DFT results

Calculations on AlBP2 (R3m) (uniaxial [11-20] strain of +1%) with HSE06 yield a calculated minimum vertical band gap of 2.253 eV.
With WC, we obtain for TiCoBi (F-43m) a calculated minimum vertical band gap of 1.639 eV.
With SCAN, we obtain for potassium tantalate (KTaO3) (Pm-3m) ((001) biaxial strain, ε = +0.75%) a calculated minimum vertical band gap of 3.136 eV. When unstrained KTaO3 (Pm-3m) is measured, the smallest direct gap is 4.35 eV (single crystal, spectroscopic ellipsometry).
With HSE06@PBE, we obtain for rutile tin dioxide (uniaxial [001] strain of +0.5%) a calculated minimum vertical band gap of 2.688 eV. In experiments on SnO2 (P42/mnm), the band gap is 3.7 eV (n-type).
Calculations on marcasite FeS2 (Pnnm) (at 10 GPa) with GW (G0W0 from LDA) yield a calculated minimum vertical band gap of 1.286 eV.
With HSE06@PBE, we obtain for potassium hexafluorostannate (K2SnF6) (Fm-3m) a calculated minimum vertical band gap of 7.927 eV.
With PBEsol, we obtain for 2H-LiNbS2 (P63/mmc) (pressurized to 3 GPa) a calculated minimum vertical band gap of 1.633 eV.
Calculations on tetragonal BaO2 (I4/mmm) (at 10 GPa) with PBEsol yield a calculated minimum vertical band gap of 2.048 eV.